[HSE] hexagonal triuranium octoxide: net magnetic moment μ = 0.18 μ_B/atom
[HSE] C12H14MnN4O14 (P-1): net magnetic moment μ = 0.11 μ_B/atom
[LDA] SeO4 (C2/c, #15) (remark: not the ground state; doubtful: it relaxed to a cell whose proportions differ from the given one's by over 8%): net magnetic moment μ = 0.40 μ_B/atom
[PBEsol+SOC] C10H8Br2F2Sb2Ni (P-1, #2): net magnetic moment μ = 0.03 μ_B/atom
[HSE] plutonium monoantimonide (PuSb) (P4/mmm, #123): net magnetic moment μ = 2.76 μ_B/atom [observed: PuSb (Fm-3m): saturation moment per atom 0.335 μB (magnetization along the easy [100] axis)]
[GAM] oxyvanite (trivanadium pentoxide), at 7.5 GPa: net magnetic moment μ = 0.62 μ_B/atom
[GGA-PBEsol] FeRh2Al (P4/mmm, #123), at the lattice parameters of FeRh2In: net magnetic moment μ = 1.07 μ_B/atom
[GGA-PBEsol] CaFeSi2 (Cmcm, #63), at 2.5 GPa: net magnetic moment μ = 0.00 μ_B/atom